| Crystal | Symmetry | Case | Theory | Remark | Result | experimental value |
|---|---|---|---|---|---|---|
| SrGe$_{2}$Te$_{3}$ | Immm, no. 71 | - | EV93 | doubtful | conduction-band effective mass 0.13 m₀ | - |
| InAl$_{5}$P$_{5}$Sb | Cm, no. 8 | - | DFT (r2SCAN) | doubtful | conduction-band effective mass 0.33 m₀ | - |
| KLiMg$_{3}$O$_{4}$ | Cm, no. 8 | - | evGW@r2SCAN | - | theoretical band gap 6.73 eV | - |
| Sr3Ga3Ge2NbO14 | P321 | - | r2SCAN0 | - | theoretical band gap 6.34 eV | - |
| hexagonal tungsten disilicide | P6$_{2}$22, no. 180 | - | PET-OMat-S (machine-learned potential) | - | average volume per atom 13.6 A^3/atom | WSi2 (I4/mmm): volume 13.48 Å³/atom (diffraction) |
| Cs$_{2}$NbCl$_{4}$I$_{2}$ | I4/mmm, no. 139 | - | r2SCAN+SOC | - | D(E) averaged from about 0.2 eV below to about 0.2 eV above E$_{F}$ 1.017 states/eV per atom | - |
| Ni$_{8}$Al$_{2}$P | Immm, no. 71 | [100] axis strained uniaxially by -1.2% | DFT (PBEsol) | - | D(E) averaged from about 0.4 eV below to about 0.4 eV above E$_{F}$ 0.714 states/eV per atom; E$_{strain}$ 1.521 meV per atom; uniaxial tensile stress (negative in compression) -3.553 GPa | - |
| La$_{2}$Ni$_{4}$Sb$_{2}$CN | C2/m, no. 12 | [010] axis strained uniaxially by +1.5% | PET-OMAD-S (machine-learned potential) | - | E$_{strain}$ 1.670 meV per atom; uniaxial tensile stress (negative in compression) 2.171 GPa | - |